{"formula": "polar orthorhombic hafnium oxide", "sg": "Pca2_1", "xc": "PET-OMat-S (machine-learned potential)", "mean atomic volume [Å^3/atom]": 11.2, "experiment": "HfO2 (P21/c): volume 11.53 Å³/atom (diffraction)"}